Q: What does DFT (r2SCAN) give for orthorhombic zinc silicon nitride?
A: The mean atomic volume is 10.3 Å3/atom.

Q: What does DFT (PBEsol) give for GeO6Si2 (space group C2, monoclinic) (-0.5% (001) biaxial strain)?
A: The electron effective mass m* is 0.52 mₑ.

Task: estimate the PET-OMAD-S+D3(BJ) (machine-learned potential) result for ClPZr (space group P3m1, trigonal) (-2.4% (0001) biaxial strain).
Answer: wavenumber of the lowest-lying optical phonon at the Brillouin zone centre (negative if imaginary) 150.5 cm^-1

Q: What does MACE-MPA-0 (machine-learned potential) give for CrMn2S3 (space group C2/m)?
A: The polycrystalline shear modulus in the Voigt-Reuss-Hill approximation is 30.90 GPa and the modulus of elasticity (Hill average) is 76.09 GPa.

Q: What does DFT (PBEsol) give for Cd3Ga8 (space group Immm, orthorhombic) (remark: doubtful: it relaxed to a cell whose proportions differ from the given one's by over 8%)?
A: The E_f is 0.10 eV/atom.

Task: estimate the RPBE result for B1 lanthanum phosphide (+2.4% biaxial strain in (001), no Poisson relaxation).
Answer: wavenumber of the lowest-lying optical phonon at the Brillouin zone centre (negative if imaginary) 119.7 cm^-1

Q: What does DFT (r2SCAN) give for HfO8Ti2Zr (space group Cmm2, orthorhombic)?
A: The calculated bandgap is 2.76 eV.

Q: What does rev-vdW-DF2 give for BiGaGe2S5 (space group P3m1, trigonal) (at 3 gigapascals)?
A: The ΔV/V is -5.553 %.

Q: What does MACE-MPA-0 (machine-learned potential) give for AuCu2Ni6Sn3 (space group Immm, orthorhombic) (-1% (100) biaxial strain)?
A: The mean atomic volume is 13.7 Å3/atom.

Task: estimate the DFT (PBE) result for HfSi4TiZr2 (space group Pmm2, orthorhombic).
Answer: E_f -0.51 eV/atom

Q: What does PET-OMAD-S (machine-learned potential) give for a 2D form of HfS2 (hafnium disulfide) (remark: without LO-TO splitting)?
A: The highest Γ-point phonon frequency is 316 cm^-1.

Q: What does rVV10 give for ScGe2GaTe5 (space group P3m1)?
A: The mean atomic volume is 29.5 Å3/atom.

In the lab, unstrained BN (P63/mmc) shows a volume of 9.04 Å³/atom (diffraction).
Task: estimate the GFN1-xTB (tight binding) result for h-boron nitride (space group P6_3/mmc, hexagonal) (+1% [11-20] uniaxial strain).
Answer: mean atomic volume 9.3 Å3/atom

Task: estimate the r2SCAN+D4 result for Ag2ClI (space group P4mm).
Answer: E_f -0.51 eV/atom

Task: estimate the DFT (r2SCAN) result for AuLa2Si4Ti3 (space group P-4m2, tetragonal).
Answer: mean atomic volume 19.7 Å3/atom

Task: estimate the HSEsol result for a 2D form of CrOBr (chromium oxybromide) (in-plane strain: +3%, biaxial).
Answer: highest spin magnetic moment among all atomic sites 2.969 Bohr magnetons